DFT results

trigonal Al$_3$As$_2$Sb (P3m1) | PET-MAD-S 1.6 (machine-learned potential) | softest optical mode frequency at q = 0 (negative if unstable): 54.97 cm-1
TiCu (P63/mmc) | DFT-PBE (remark: without LO-TO splitting) | highest phonon wavenumber at q = 0 (without LO–TO splitting): 309 cm-1
HfSnO4 (R-3m) | DFT-r2SCAN (remark: doubtful: it includes the strain energy of another functional's geometry) | heat of formation: -2.8 eV/atom
Li2TaNbO6 (R3), R3 order with 40% unlike pairs | DFT (LDA) | heat of formation: -2.9 eV/atom
tetragonal Sb$_2$S$_2$Te (I4/mmm), pressure: 1.5 GPa | DFT-r2SCAN | volume per atom: 25 Å³/atom
orthorhombic ordered Ta$_{0.25}$Nb$_{0.75}$P (Pmm2) | DFT-r2SCAN | volume per atom: 16 Å³/atom
rhombohedral HgZn$_2$O$_3$ (R3), +3.6% (0001) biaxial strain, out-of-plane dimension fixed | SevenNet-0+D3(BJ) (machine-learned potential) | strain energy E$_s$: 24.21 meV per atom | ⟨σ$_∥$⟩ (tension positive): 7.298 GPa
MnCoNi2 (Pmmm), +1.5% uniaxial strain along [010], other dimensions held | DFT (LDA) | DOS within ~0.2 eV of E$_F$: 1.359 states/eV per atom | avg. Fermi velocity v$_F$: 1.999 10⁵ m/s | spin polarization near E$_F$: 0.31 % | highest spin moment of any atom: 2.722 μ_B
luzonite-type In$_{0.25}$Ga$_{0.75}$P | PET-OMAD-S (machine-learned potential) | volume per atom: 21 Å³/atom
monoclinic ordered Ga$_{0.5}$Al$_{0.5}$BN$_2$ (Cm), (001) biaxial strain, ε = +1.2% | HSE06@PBE | calculated minimum vertical band gap: 5.408 eV
cubic ordered KTa$_{0.5}$Nb$_{0.5}$S$_3$ (Fm$\bar{3}$m) | PET-MAD-S 1.6+D3(BJ) (machine-learned potential) | softest optical mode frequency at q = 0 (negative if unstable): -93.67 cm-1
tetragonal Cu$_4$GaTaO$_8$ (I$\bar{4}$m2) | DFT-r2SCAN | heat of formation: -1.5 eV/atom
monoclinic ordered Hg$_{0.5}$Zn$_{0.5}$S$_{0.625}$Se$_{0.375}$ (Cm), uniaxially strained by +3% along [100], zero transverse strain | WC | calculated minimum vertical band gap: 0.480 eV
monoclinic WRu$_3$O$_8$ (P2/m), +4.5% (001) biaxial strain, out-of-plane dimension fixed | r²SCAN+rVV10 (remark: doubtful: the average over energy may be far from the value at the Fermi level itself, and can even change the other way) | DOS within ~0.4 eV of E$_F$: 0.611 states/eV per atom
GaSbSTe2 (R3m) | DFT (LDA) | volume per atom: 26 Å³/atom
tetragonal Al$_7$As$_6$Sb (I$\bar{4}$m2) | DFT-r2SCAN (remark: doubtful: it includes the strain energy of another functional's geometry) | heat of formation: -0.6 eV/atom
Co2Pt3Ni (C2/m), -0.5% biaxial strain in the (001) plane | PET-OMat-S (machine-learned potential) | strain energy E$_s$: 0.651 meV per atom | ⟨σ$_∥$⟩ (tension positive): -1.550 GPa
cubic cobalt aluminate (CoAl$_2$O$_4$) (Fd$\bar{3}$m), -3.6% [110] uniaxial strain | DFT-r2SCAN (remark: doubtful) | effective mass of electrons: 3.96 mₑ
half-Heusler MnPtSn (F-43m), at 6 GPa | DFT-PBEsol | a-axis lattice constant: 6.027 angstrom | mass density: 11.19 g/cc | mean nearest-neighbor separation: 2.610 angstrom | smallest first-neighbour distance of platinum: 2.610 angstrom | distance from Pt to its farthest first-shell neighbor: 2.610 angstrom | relative change in volume ΔV/V$_0$: -4.416 %; vs experiment: MnPtSn (cubic half-Heusler, F-43m) at ambient pressure: a = 6.25 Å (300 K, powder XRD)
hexagonal Ta$_2$NbN$_3$ (P$\bar{6}$) | DFT-PBEsol | volume per atom: 11 Å³/atom
tetragonal La$_2$RuAlO$_6$ (P4/mmm) | DFT-PBE (remark: doubtful) | net spin moment: 0.1 Bohr magnetons per atom
tetragonal FePdCo$_2$ (I4/mmm), +2.4% (001) biaxial strain, out-of-plane dimension fixed | DFT-r2SCAN | net spin moment: 1.8 Bohr magnetons per atom
SrCdO2 (P4/mmm), at the lattice parameters of CaCdO2 | DFT-r2SCAN | calculated minimum vertical band gap: 1.391 eV
rhombohedral NbMo (R$\bar{3}$m) | DFT-r2SCAN | volume per atom: 17 Å³/atom
rhombohedral Hf$_3$Si$_3$N$_8$ (R$\bar{3}$m) | PET-MAD-S 1.6+D3(BJ) (machine-learned potential) | volume per atom: 11 Å³/atom
RuCo2Ni (Pmm2) | DFT-PBE | volume per atom: 12 Å³/atom
cubic Li$_2$MgIn (Fm$\bar{3}$m) | DFT-PBEsol | calculated bandgap energy: 0.0 eV
cubic ordered GeTe$_{0.75}$Se$_{0.25}$ (Pm$\bar{3}$m) | SevenNet-0 (machine-learned potential) | K$_0$: 62 GPa
hexagonal Rh$_6$PbGe (P$\bar{6}$m2), (0001) biaxial strain, ε = +2.4% | SevenNet-0 (machine-learned potential) | volume per atom: 16 Å³/atom
Ge3N4 (P31c), at 16 GPa | DFT-PBEsol | softest optical mode frequency at q = 0 (negative if unstable): 101.7 cm-1
rock-salt LuSe (Fm-3m) | PBE+D3(BJ) | DOS within ~0.2 eV of E$_F$: 0.459 states/eV per atom | avg. Fermi velocity v$_F$: 8.873 10⁵ m/s
cubic BaZrO3 (Pm-3m), -2.25% biaxial strain in the (001) plane, other dimensions held | DFT-PBE | mean nearest-neighbor separation: 2.251 angstrom | smallest first-neighbour distance of zirconium: 2.070 angstrom | distance from Zr to its farthest first-shell neighbor: 2.118 angstrom